Calculated properties

formula	space group	system	theory	remark	result	lab value
AlN (aluminum nitride)	-	(101̄0) surface plane, 16.3-Å-thick slab	DFT-PBE	-	electron affinity 2.92 eV	AlN (P63mc): electron affinity 1.9 eV
Fe₂CaPAs(100)	I4mm, No. 107	3.9-Å-thick slab	DFT (LDA)	doubtful	ionization potential 4.89 eV	-
delta-MoN	P63mc	neutral B interstitial, 32-atom cell	DFT (LDA)	-	density of states within about 0.4 eV of the Fermi level 0.416 states/eV per atom	-
MnP-type chromium phosphide(001)	-	8.9-Å-thick slab	DFT-PBE	doubtful	magnetic moment 0.40 μB/atom	-
rammelsbergite (nickel diarsenide)	-	(100) surface plane, 7.1-Å-thick slab	DFT-PBE	-	work function 4.78 eV	-
Mo₃TiN₂	Imm2, No. 44	-	MACE-MPA-0 (machine-learned potential)	-	bulk modulus 259 GPa	-
SnPdAg₂	P3m1, No. 156	-	DFT (r2SCAN)	doubtful: it includes the strain energy of another functional's geometry	formation energy 0.00 eV/atom	-
GaSe	P-6m2	sheet, 4 layers	PET-OMAD-S+D3(BJ) (machine-learned potential)	-	cleavage energy 0.51 J/m2	-
Ag₅Au₃	P6̄m2, No. 187	neutral point defect V(Ag) (site 1 of 3), 24-atom simulation cell, Ag-rich chemical potentials	DFT-PBEsol	doubtful: it includes the strain energy of another functional's geometry	formation energy 1.44 eV	-
Mo₂W₂S₂Te₅Se	Pm, No. 6	-	hybrid DFT (HSE06)	-	calculated band gap 1.05 eV	-
hexagonal close-packed zinc(0001)	-	7.0-Å-thick slab	DFT-PBEsol	-	surface energy 0.54 J/m2	surface energy 0.4 J/m² (single crystal, (0001) face, 298 K, approximate value, cleavage)
SnGeSe4	C2/m	-	rVV10	doubtful: it includes the strain energy of another functional's geometry	formation energy -0.15 eV/atom	-
coloradoite (mercury telluride)	-	-	DFT-PBEsol	-	volume 34.8 Å³/atom	volume 33.70 Å³/atom (diffraction)
SnVO₄(100)	Cmmm, No. 65	9.7-Å-thick slab	DFT-PBEsol	-	work function 6.69 eV	-
GaPO₄ (gallium phosphate)	I4̄, No. 82	(100) surface plane, 4.9-Å-thick slab	WC	doubtful: it includes the strain energy of another functional's geometry	surface energy 0.90 J/m2	-
AlCuTi₂	Pmmm, No. 47	-	DFT (LDA)	doubtful: it includes the strain energy of another functional's geometry	formation energy -0.24 eV/atom	-
Al₃InC₃	P6̄m2, No. 187	point defect N(C) (4-fold site), 1 out of 12	SCAN	-	density of states within about 0.4 eV of the Fermi level 0.183 states/eV per atom	-
TaSiC₂(101̄0)	P6₃mc, No. 186	5.5-Å-thick slab	PET-OMat-S (machine-learned potential)	-	surface energy 1.73 J/m2	-
PtSrAs(112̄0)	P6₃/mmc, No. 194	10.7-Å-thick slab	DFT-PBE	-	density of states within about 0.4 eV of the Fermi level 0.603 states/eV per atom	-
GaAl₃O₆	Cm, No. 8	point defect Ge(Ga), 1 out of 4	DFT-PBE	-	net spin moment of the cell 0.926 μB; largest spin moment on one atom 0.182 μB	-
B11 CuTi(001)	-	5.9-Å-thick slab	EAM (force field)	-	surface energy 1.80 J/m2	-
PtNiCo₂Nb₂Si₄	C222, No. 21	-	MACE-MPA-0 (machine-learned potential)	-	formation energy -0.55 eV/atom	-
Hf₃Ge₂(100)	P4/mbm, No. 127	3.6-Å-thick slab	DFT (r2SCAN)	doubtful: it includes the strain energy of another functional's geometry	surface energy 2.33 J/m2	-
Ga5AlN6	P3m1	Pb substituting for Ga (site 5 of 5), 1 in 20	DFT (r2SCAN)	-	lattice constant a 3.193 Å; lattice constant c 15.63 Å; mean distance from the doped site to its 4 nearest neighbours 2.205 Å; change in volume per atom 2.518 %	-
AlGaAs₂	R3m, No. 160	point defect Sn(Ga) (site 2 of 2), x_Sn = 25%	DFT (r2SCAN)	doubtful: the moment doesn't fit the electron count, so bands are partly filled on this k-mesh	net spin moment of the cell 0.718 μB; largest spin moment on one atom 0.139 μB	-
RuIr	P4/mmm	(110) surface, 7.6 Å film	DFT-PBEsol	-	mean distance to the nearest neighbour 2.583 Å; distance between the film's outermost nuclei 5.541 Å; shortest distance between two atoms 2.574 Å	-
AlGaIn₃P₄As	Cm, No. 8	-	PET-OMat-S+D3(BJ) (machine-learned potential)	-	volume 23.7 Å³/atom	-
BaPCl	Cc	S substituting for Cl, under -3% of biaxial strain in the (001) plane (on the ordered crystal's own axes), 25% S	DFT-PBE	doubtful	net spin moment of the cell 0.368 μB; largest spin moment on one atom 0.078 μB	-
La₅Ca(010)	C2/m, No. 12	5.6-Å-thick slab	DFT-PBEsol	-	density of states within about 0.2 eV of the Fermi level 1.953 states/eV per atom	-
Ni	Fm-3m	(111) surface, 12.2 Å film	DFT-PBE	-	work function 5.03 eV	work function 5.2 eV ((111) face)
L10-ordered GaMn	-	-	PET-OMat-S (machine-learned potential)	-	volume 13.5 Å³/atom	-
Ta₃HfO₈	C2/m, No. 12	-	optB88-vdW	-	volume 12.1 Å³/atom	-